Bi16ZnNi7O48 [C2/m]
functional: r²SCAN+U
remark: the magnetic order is undecided
maximum local magnetic moment: 1.69 μ_B
saturation magnetisation μ_0M_s: 0.03 T
magnitude of the spin polarization at the Fermi level: 55 %
energy of the lowest non-ferromagnetic order relative to the ferromagnetic state: -10 meV per magnetic atom

Ta17AgLi18O36 [Amm2, no. 38]
functional: r²SCAN
maximum local magnetic moment: 0.14 μ_B

VMg3LiO5 [Cm, no. 8]
functional: r²SCAN+U
maximum local magnetic moment: 1.49 μ_B
saturation magnetisation μ_0M_s: 0.00 T
energy of the lowest non-ferromagnetic order relative to the ferromagnetic state: -52 meV per magnetic atom

NASICON-type Nb2P3O12
functional: r²SCAN+rVV10
remark: the magnetic order is undecided
maximum local magnetic moment: 0.25 μ_B
saturation magnetisation μ_0M_s: 0.05 T
magnitude of the spin polarization at the Fermi level: 100 %
energy of the lowest non-ferromagnetic order relative to the ferromagnetic state: 3 meV per magnetic atom

monoclinic iron orthoniobate [P2/c, no. 13]
functional: HSE
maximum local magnetic moment: 4.03 μ_B
saturation magnetisation μ_0M_s: 0.00 T
energy of the lowest non-ferromagnetic order relative to the ferromagnetic state: -14 meV per magnetic atom

Ca5UN5 [C2/m]
functional: r²SCAN+rVV10
remark: the magnetic order is undecided
maximum local magnetic moment: 0.05 μ_B
saturation magnetisation μ_0M_s: 0.07 T

MnPt7 [Fm-3m]
functional: r²SCAN
maximum local magnetic moment: 4.20 μ_B
saturation magnetisation μ_0M_s: 0.00 T
magnitude of the spin polarization at the Fermi level: 0.00 %
energy of the lowest non-ferromagnetic order relative to the ferromagnetic state: -46 meV per magnetic atom

PdAs2O6 (palladium metaarsenate) [P-31m, no. 162]
functional: r²SCAN
maximum local magnetic moment: 1.36 μ_B
saturation magnetisation μ_0M_s: 0.00 T
energy of the lowest non-ferromagnetic order relative to the ferromagnetic state: -49 meV per magnetic atom
measured: ordered moment 1.92 μB (for Pd, 5 K, neutron powder diffraction)

Co8GaO16P3F4 [P1, no. 1]
functional: r²SCAN+U
maximum local magnetic moment: 2.91 μ_B
saturation magnetisation μ_0M_s: 0.00 T
energy of the lowest non-ferromagnetic order relative to the ferromagnetic state: -27 meV per magnetic atom

In7MnCd8Cs8F48 [P-1, no. 2]
functional: r²SCAN
remark: the magnetic order is undecided
maximum local magnetic moment: 3.26 μ_B
saturation magnetisation μ_0M_s: 0.04 T
energy of the lowest non-ferromagnetic order relative to the ferromagnetic state: 0.0 meV per magnetic atom

IrCoCa2O6 [P2_1/c, no. 14]
functional: r²SCAN
maximum local magnetic moment: 2.64 μ_B
saturation magnetisation μ_0M_s: 0.00 T
energy of the lowest non-ferromagnetic order relative to the ferromagnetic state: -24 meV per magnetic atom

Ru3Ta2Pu [P-3m1, no. 164]
functional: r²SCAN
remark: the magnetic order is undecided
maximum local magnetic moment: 4.51 μ_B
saturation magnetisation μ_0M_s: 0.50 T
magnitude of the spin polarization at the Fermi level: 11 %

HfVAs [I4/mmm]
functional: r²SCAN
maximum local magnetic moment: 0.93 μ_B
saturation magnetisation μ_0M_s: 0.00 T
magnitude of the spin polarization at the Fermi level: 0.00 %
energy of the lowest non-ferromagnetic order relative to the ferromagnetic state: -19 meV per magnetic atom

VTaB4 [P6/mmm, no. 191]
functional: r²SCAN+rVV10
maximum local magnetic moment: 0.57 μ_B
saturation magnetisation μ_0M_s: 0.00 T
magnitude of the spin polarization at the Fermi level: 0.00 %
energy of the lowest non-ferromagnetic order relative to the ferromagnetic state: -5 meV per magnetic atom

PtFeSr4O8 [Cmmm, no. 65]
functional: r²SCAN
maximum local magnetic moment: 3.06 μ_B
saturation magnetisation μ_0M_s: 0.00 T
energy of the lowest non-ferromagnetic order relative to the ferromagnetic state: -2 meV per magnetic atom

güggenite (MgCu2O3)
functional: r²SCAN+U
maximum local magnetic moment: 0.63 μ_B
saturation magnetisation μ_0M_s: 0.00 T
energy of the lowest non-ferromagnetic order relative to the ferromagnetic state: -85 meV per magnetic atom
measured: ordered moment 0.32 μB (for Cu, very low temperature)

ZrCuSiAs-type MnLaAsO
functional: r²SCANh
maximum local magnetic moment: 4.13 μ_B
saturation magnetisation μ_0M_s: 0.00 T
measured: ordered moment 3.34 μB (ZrCuSiAs type, for Mn, G-type antiferromagnetic, approximate value)

fluorite-type titanium dihydride
functional: r²SCAN
remark: the magnetic order is undecided
maximum local magnetic moment: 0.14 μ_B
saturation magnetisation μ_0M_s: 0.12 T
magnitude of the spin polarization at the Fermi level: 11 %
energy of the lowest non-ferromagnetic order relative to the ferromagnetic state: 2.1 meV per magnetic atom

MnCs2Te2 [Ibam, no. 72]
functional: r²SCAN+rVV10
maximum local magnetic moment: 4.33 μ_B
saturation magnetisation μ_0M_s: 0.00 T
energy of the lowest non-ferromagnetic order relative to the ferromagnetic state: -95 meV per magnetic atom

DyNd3 [P6_3/mmc, no. 194]
functional: r²SCAN+rVV10
remark: 4f moments left out
maximum local magnetic moment: 0.19 μ_B
saturation magnetisation μ_0M_s: 0.00 T
magnitude of the spin polarization at the Fermi level: 0.00 %
energy of the lowest non-ferromagnetic order relative to the ferromagnetic state: -8 meV per magnetic atom

TcSb2 [Pnnm, no. 58]
functional: r²SCAN
maximum local magnetic moment: 0.79 μ_B
saturation magnetisation μ_0M_s: 0.17 T
magnitude of the spin polarization at the Fermi level: 65 %
energy of the lowest non-ferromagnetic order relative to the ferromagnetic state: 43 meV per magnetic atom

MnGeI4 [C2/m, no. 12]
functional: r²SCAN+rVV10
maximum local magnetic moment: 4.54 μ_B
saturation magnetisation μ_0M_s: 0.00 T
energy of the lowest non-ferromagnetic order relative to the ferromagnetic state: -3 meV per magnetic atom

NiFe4 [Fmmm, no. 69]
functional: r²SCAN
maximum local magnetic moment: 2.84 μ_B
saturation magnetisation μ_0M_s: 2.31 T
magnitude of the spin polarization at the Fermi level: 66 %
energy of the lowest non-ferromagnetic order relative to the ferromagnetic state: 36 meV per magnetic atom
measured: Fe0.8Ni0.2 (alloy): saturation moment per atom 2.22 μB

Pt3NaO6 [Cmmm, no. 65]
functional: r²SCAN
remark: the magnetic order is undecided
maximum local magnetic moment: 0.19 μ_B
saturation magnetisation μ_0M_s: 0.06 T
magnitude of the spin polarization at the Fermi level: 51 %
energy of the lowest non-ferromagnetic order relative to the ferromagnetic state: 0.0 meV per magnetic atom